| Formula | Symmetry | Case | Functional | Result | measured |
|---|---|---|---|---|---|
| hcp Mg | P6_3/mmc | +3% biaxial strain in the (10-10) plane, other dimensions held | MEAM (force field) | energy difference ΔE with respect to the unstrained lattice 10.40 meV per atom; average in-plane stress (tensile positive) 2.221 GPa | - |
| ZnGaAlO4 | Imma | +4.5% biaxial strain in the (100) plane | r²SCAN | energy difference ΔE with respect to the unstrained lattice 48.52 meV per atom; average in-plane stress (tensile positive) 16.68 GPa | - |
| Cu5Nb | P6_322 | - | PET-MAD-S 1.6 (machine-learned potential) | average volume per atom 13 Å³/atom | - |
| Ta3B2Si | P-3m1 | +0.8% uniaxial strain along [0001] | LDA | average lateral strain -0.278 % | - |
| As2Se3 | R-3m | - | LDA | average volume per atom 23 Å³/atom | As2Se3 (P21/c): volume 25.62 Å³/atom (diffraction) |
| delta-TiH2 | - | - | SevenNet-0 (machine-learned potential) | average volume per atom 7 Å³/atom | volume 7.42 Å³/atom (diffraction) |
| MgSiP2 | R-3m | - | PBEsol | average volume per atom 16 Å³/atom | MgSiP2 (I-42d): volume 20.65 Å³/atom (diffraction) |
| WTiNS | P-6m2 | - | PET-OMat-S (machine-learned potential) | lowest optical-branch frequency at the BZ center (negative for an imaginary mode) 60.98 cm^-1 | - |
| ScInGa2O6 | P-3m1 | - | r²SCAN | elastic-constant Debye temperature T_D 575.2 K | - |
| GeSc3SbS7 | P3m1 | - | HSE06 | computed min. direct gap 1.802 eV | - |
| ZrIr3Si3Ge | Pm | - | PBEsol | E_f -0.6 eV/atom | - |
| raspite (WPbO4) | - | +0.5% uniaxial strain along [100] | PET-OMat-S (machine-learned potential) | average volume per atom 16 Å³/atom | unstrained WPbO4 (P21/c): volume 14.89 Å³/atom (diffraction) |